Computed values

## Ti3MnB4 (space group Pmmm)
r2SCAN meta-GGA results
remark: the magnetic order is undecided
largest atomic magnetic moment: 0.94 μ_B
net magnetization: 0.00 T
magnitude of the spin polarisation of the Fermi-level density of states: 0.00 %
energy by which FM order is favored over the best competing order: -4 meV per magnetic atom

## MgNiBr4 (space group C2/m)
r²SCAN+rVV10 results
mass per unit volume: 4.47 g/cm³
energy above the lowest-energy combination of other phases: 12 meV atom⁻¹
cohesive energy Ec: 3.28 eV per atom

## BiSiTe3 (space group P-31m)
AMSET without the carriers' screening of phonons (r²SCAN's bands fitted to HSE06's, with spin-orbit coupling) results
thermoelectric power from AMSET for 10¹⁹ holes/cm³ at 600 K: 310 uV/K
1/τ_POP (holes, pure crystal, 600 K): 127.2 per ps
polar optical phonon (POP) fraction of intrinsic hole scattering at 600 K: 92 %
AMSET electrical conductivity at 600 K for a hole concentration of 10¹⁹ cm⁻³: 37 S/cm

## ordered Mg0.75Cd0.25O (space group Pmn2_1)
r2SCAN meta-GGA results
lattice thermal conductivity κa at room temperature from r2SCAN BTE calculations: 20.72 W/mK
b-axis lattice thermal conductivity at room temperature from the Boltzmann transport equation with r2SCAN: 18.24 W/mK
κL along c at room temperature (r2SCAN-BTE): 25.23 W/mK
r2SCAN BTE mean free path Λ50 at 50% thermal conductivity accumulation at room temperature: 195.2 nm
isotopically pure average lattice thermal conductivity at room temperature (r2SCAN, BTE): 22.27 W/mK
four-phonon contribution to the total scattering rate of heat-carrying phonons at room temperature (BTE, r2SCAN): 5.6 %

## IrSbTe (space group P2_13), temperature: 600, bands: hse06, carriers: holes, doping: 19
AMSET without the carriers' screening of phonons (r²SCAN's bands fitted to HSE06's, with spin-orbit coupling) results
hole mobility at 600 K (AMSET): 99 cm²/Vs
μh (AMSET, 600 K, second-best axis): 99 cm²/Vs
polar optical phonon (POP) fraction of intrinsic hole scattering at 600 K: 89 %
1/τ_POP (holes, pure crystal, 600 K): 38.4 per ps
hole mobility at p = 10¹⁹ cm⁻³ and 600 K (AMSET): 82 cm²/Vs
AMSET electrical conductivity at 600 K for a hole concentration of 10¹⁹ cm⁻³: 132 S/cm

## Rb3Se2S (space group P-62m)
r2SCAN meta-GGA results
volume per atom: 38 Å^3/atom

## CuAlSnS4 (space group P4_122)
r²SCAN+rVV10 results
mass per unit volume: 4.27 g/cm³
energy above the lowest-energy combination of other phases: -20 meV atom⁻¹
cohesive energy Ec: 4.18 eV per atom
measured: CuAlSnS4 (spinel, Fd-3m): density 4.171 g/cm³ (X-ray density)

## LiPt7 (space group Fm-3m)
r2SCAN meta-GGA results
G-modulus: 85 GPa
Young's modulus: 228 GPa

## HfCoAl2 (space group Cmcm)
r2SCAN meta-GGA results
bulk elastic modulus: 148 GPa

## Sm3WO6(BO3) (space group P63)
r²SCAN+rVV10 results
volume per atom: 12 Å^3/atom

## MgAl2SiN4 (space group Pmn21), temperature: 900, bands: hse06, carriers: holes, doping: 19
AMSET without the carriers' screening of phonons (r²SCAN's bands fitted to HSE06's, with spin-orbit coupling) results
thermoelectric power from AMSET for 10¹⁹ holes/cm³ at 900 K: 573 uV/K
maximum p-type power factor at 900 K from AMSET: 5.7 μW/(cm K²)
p-type PF_max (AMSET, best axis, 900 K): 10.0 μW/(cm K²)
best-to-worst-axis S²σ ratio at 900 K from AMSET, at the hole concentration that maximises the best-axis S²σ: 3.6
figure of merit zT at 900 K and optimal hole doping, using an assumed value of κl: 0.45

## Mg2CdZnSe4 (space group I-42m)
the Wannier-Mott model (on r²SCAN's masses and permittivity) results
remark: by the Wannier-Mott model
calculated exciton binding energy included in the optical gap: 0.06 eV

## MgHg2Te3 (space group Cc)
r2SCAN meta-GGA results
volume per atom: 35 Å^3/atom

## Li2BaTe2 (space group P-3m1)
r²SCAN+rVV10 with independent particles and HSE06's gap results
Abbe number Vd: 10.5
spread of the absorption onset energy E_onset between polarisations: 0.08 eV
IPA optical dielectric constant: 5.15
abs. coeff. (589 nm): 0.00 per μm

## Sc2RuAl3 (space group P63/mmc)
r2SCAN meta-GGA results
width of the hyperbolic energy window: 0.00 eV
chroma: 4
L* colour parameter: 79
CIELAB red–green component: 1
CIELAB yellow-blue coordinate b*: 4
smallest principal plasma frequency ħω_p: 2.28 eV

## galena (PbS) (space group Fm-3m)
HSE06 hybrid DFT results
calculated energy band gap: 0.9 eV
measured: band gap 0.41 eV (powder, diffuse reflectance)

## Li4SrP2 (space group R-3m)
HSE06+D3 results
heat of formation: -1.0 eV per atom

## SrNi4O8 (space group R-3m)
r²SCAN+U, with HSE06's ε∞ results
frequency of the highest optical mode at the Γ point (LO–TO splitting included): 673 cm^-1
static birefringence: 1.25

## HgSnSe (space group Cmme)
r²SCAN+rVV10 results
color coordinate difference a* − b*: 0.2

## BaY2O4 (barium yttrium oxide) (space group Pnma)
Boltzmann equation in r²SCAN results
Wigner coherence term as a fraction of the total lattice thermal conductivity at room temperature (r2SCAN, Boltzmann transport): 7.13 %
ratio of κL in the most conductive direction to that in the least conductive at room temperature (Boltzmann transport, r²SCAN): 2.55
300 K lattice thermal conductivity (LTC) in the lowest-κ direction from r2SCAN Boltzmann transport calculations: 3.39 W/mK
mode-averaged phonon linewidth normalized by frequency at room temperature with the r2SCAN meta-GGA: 2.1 %
lattice thermal conductivity (κxx + κyy + κzz)/3 at room temperature (r2SCAN, BTE): 5.34 W/mK
measured: thermal conductivity 3.1 W/(m K) (orthorhombic, 298 K)

## InSbSe4 (space group P2/m)
r²SCAN+rVV10 results
mass per unit volume: 5.87 g/cm³
energy above the lowest-energy combination of other phases: 69 meV atom⁻¹
cohesive energy Ec: 3.03 eV per atom
density of states at the Fermi energy: 0.11 per eV per atom

## CuSeO4 (space group Pnma)
r2SCAN meta-GGA results
heat of formation: -0.7 eV per atom
measured: CuSeO4 (phase not stated): formation enthalpy -114.36 kcal/mol (298 K)

## MgMo3S4 (space group P-1)
r²SCAN+rVV10 results
bulk elastic modulus: 98 GPa

## Al2Si2O7 (space group C2/c)
an optimally tuned hybrid results
calculated energy band gap: 9.3 eV